We ran PBEsol on orthorhombic FeCu₂SiS₄ in Pmn2₁ (spins parallel) and found that its average volume per atom is 17.3 Å^3/atom.
When CaFeCoSiGe in P4mm is calculated with PBEsol, the average volume per atom is 15.2 Å^3/atom.
Experimentally, AgSbTe2 (P4/mmm) has a volume of 27.91 Å³/atom (293 K, diffraction). When orthorhombic silver antimony telluride in Cmmm is calculated with WC, the average volume per atom is 26.9 Å^3/atom.
In experiments on Mo3Si (Pm-3n), the volume is 14.64 Å³/atom (diffraction). When A15 trimolybdenum silicide is calculated with HISS, the average volume per atom is 14.2 Å^3/atom.
We ran HSE06 on monoclinic CrLi₂F₄ in C2/m and found that its average volume per atom is 11.5 Å^3/atom.
Experimentally, Al (Fm-3m) has a volume of 16.60 Å³/atom (diffraction). We ran PBEsol on hexagonal aluminum in P6/mmm and found that its average volume per atom is 18.4 Å^3/atom.
When monoclinic SnAu₂SrBa in C2 (Imm2 order with 100% unlike pairs) is calculated with PET-MAD-S 1.6 (machine-learned potential), the average volume per atom is 28.9 Å^3/atom.
We ran SevenNet-l3i5+D3(BJ) (machine-learned potential) on trigonal Zn₂MgO₃ in P3m1 (+2.4% uniaxial strain along [11-20]) and found that its average volume per atom is 12.1 Å^3/atom.